Simulation summary

compound	space group	case	theory	result	lab value
Hg2Mo2O7	P-1	-	an independent-particle absorption spectrum (r2SCAN, shifted to HSE06's gap)	birefringence value (Δn) at λ = 589 nm 0.477; index of refraction n for 589 nm light 2.56; calculated offset of the absorption edge above Eg 0.32 eV	-
β-zirconium chloronitride	-	-	an independent-particle absorption spectrum (r2SCAN+rVV10, shifted to HSE06's gap)	birefringence value (Δn) at λ = 589 nm 0.143; index of refraction n for 589 nm light 2.39; calculated offset of the absorption edge above Eg 1.09 eV	-
Sr2Ca2SbBr5	Immm	-	an independent-particle absorption spectrum (r2SCAN+rVV10, shifted to HSE06's gap)	birefringence value (Δn) at λ = 589 nm 0.439; index of refraction n for 589 nm light 2.33; calculated offset of the absorption edge above Eg 0.02 eV	-
Cs2SBr4	P4/mmm	-	an independent-particle absorption spectrum (r2SCAN+rVV10, shifted to HSE06's gap)	birefringence value (Δn) at λ = 589 nm 0.599; index of refraction n for 589 nm light 2.05; calculated offset of the absorption edge above Eg 0.93 eV	-
barium trisulfide	P-421m	-	an independent-particle absorption spectrum (r2SCAN+rVV10, shifted to HSE06's gap)	birefringence value (Δn) at λ = 589 nm 0.181; index of refraction n for 589 nm light 2.53; calculated offset of the absorption edge above Eg 0.14 eV	-
stannous selenide	Cmc21	-	an independent-particle absorption spectrum (r2SCAN+rVV10, shifted to HSE06's gap)	birefringence value (Δn) at λ = 589 nm 0.175; index of refraction n for 589 nm light 5.17; calculated offset of the absorption edge above Eg 0.16 eV	SnSe (Pnma): refractive index 3.8 (at 589 nm)
CsBrCl4	I4/mcm	-	an independent-particle absorption spectrum (r2SCAN+rVV10, shifted to HSE06's gap)	birefringence value (Δn) at λ = 589 nm 0.326; index of refraction n for 589 nm light 2.08; calculated offset of the absorption edge above Eg 0.22 eV	-
GaAl2AsS3	Cm	-	an independent-particle absorption spectrum (r2SCAN+rVV10, shifted to HSE06's gap)	birefringence value (Δn) at λ = 589 nm 0.064; index of refraction n for 589 nm light 2.54; calculated offset of the absorption edge above Eg 0.68 eV	-
Zn4InGaO7	P63/mmc	-	an independent-particle absorption spectrum (r2SCAN+rVV10, shifted to HSE06's gap)	birefringence value (Δn) at λ = 589 nm 0.007; index of refraction n for 589 nm light 1.99; calculated offset of the absorption edge above Eg 0.05 eV	-
Cs2TeI2Cl4	I4/mmm	-	an independent-particle absorption spectrum (r2SCAN+rVV10, shifted to HSE06's gap)	birefringence value (Δn) at λ = 589 nm 0.992; index of refraction n for 589 nm light 2.59; calculated offset of the absorption edge above Eg 0.25 eV	-
RaTeI	Pnma	-	an independent-particle absorption spectrum (r2SCAN+rVV10, shifted to HSE06's gap)	birefringence value (Δn) at λ = 589 nm 1.671; index of refraction n for 589 nm light 3.36; calculated offset of the absorption edge above Eg 0.58 eV	-
Hg3Zn2(PO4)2	P21/c	-	an independent-particle absorption spectrum (r2SCAN+rVV10, shifted to HSE06's gap)	birefringence value (Δn) at λ = 589 nm 0.715; index of refraction n for 589 nm light 2.20; calculated offset of the absorption edge above Eg 0.30 eV	-
Li2MgGeS4	P-42m	gap: own, wavelength: 589, thickness: 500	r2SCAN meta-GGA	birefringence value (Δn) at λ = 589 nm 0.054; νd 20.5	-
SnF3	Fm-3m	-	an independent-particle absorption spectrum (r2SCAN+rVV10, shifted to HSE06's gap)	birefringence value (Δn) at λ = 589 nm 0.000; index of refraction n for 589 nm light 1.59; calculated offset of the absorption edge above Eg 0.56 eV	-
SnTaNF4	P4	-	an independent-particle absorption spectrum (r2SCAN, shifted to HSE06's gap)	birefringence value (Δn) at λ = 589 nm 0.441; index of refraction n for 589 nm light 1.96; calculated offset of the absorption edge above Eg 0.65 eV	-
LiCa3NbN4	C2/c	-	an independent-particle absorption spectrum (r2SCAN, shifted to HSE06's gap)	birefringence value (Δn) at λ = 589 nm 0.077; index of refraction n for 589 nm light 2.40; calculated offset of the absorption edge above Eg 0.92 eV	-
Ca2ZnWN4	I-4	-	an independent-particle absorption spectrum (r2SCAN, shifted to HSE06's gap)	birefringence value (Δn) at λ = 589 nm 0.001; index of refraction n for 589 nm light 2.43; calculated offset of the absorption edge above Eg 0.32 eV	-
Ge2SCl2	Cmcm	gap: own, wavelength: 589, thickness: 500	r2SCAN meta-GGA	birefringence value (Δn) at λ = 589 nm 1.278	-
sulvanite-type copper tantalum sulfide	-	-	an independent-particle absorption spectrum (r2SCAN+rVV10, shifted to HSE06's gap)	birefringence value (Δn) at λ = 589 nm 0.000; index of refraction n for 589 nm light 2.66; calculated offset of the absorption edge above Eg 0.52 eV	Cu3TaS4 (P-43m): refractive index 2.45 (film, at 477 nm, optical interference fringes)
InGa2Se3	C2/m	-	an independent-particle absorption spectrum (r2SCAN+rVV10, shifted to HSE06's gap)	birefringence value (Δn) at λ = 589 nm 0.027; index of refraction n for 589 nm light 2.94; calculated offset of the absorption edge above Eg 0.19 eV	-
W2PSe4Cl3	R3	-	an independent-particle absorption spectrum (r2SCAN+rVV10, shifted to HSE06's gap)	birefringence value (Δn) at λ = 589 nm 1.114; index of refraction n for 589 nm light 3.24; calculated offset of the absorption edge above Eg 0.00 eV	-
scandium trichloride	R-3	-	an independent-particle absorption spectrum (r2SCAN+rVV10, shifted to HSE06's gap)	birefringence value (Δn) at λ = 589 nm 0.042; index of refraction n for 589 nm light 1.88; calculated offset of the absorption edge above Eg 0.20 eV	-
SnBrCl	Pnma	-	an independent-particle absorption spectrum (r2SCAN+rVV10, shifted to HSE06's gap)	birefringence value (Δn) at λ = 589 nm 0.112; index of refraction n for 589 nm light 2.47; calculated offset of the absorption edge above Eg 0.36 eV	-
Ca2Al3O6	I-43m	-	an independent-particle absorption spectrum (r2SCAN, shifted to HSE06's gap)	birefringence value (Δn) at λ = 589 nm 0.000; index of refraction n for 589 nm light 2.94; calculated offset of the absorption edge above Eg 0.21 eV	-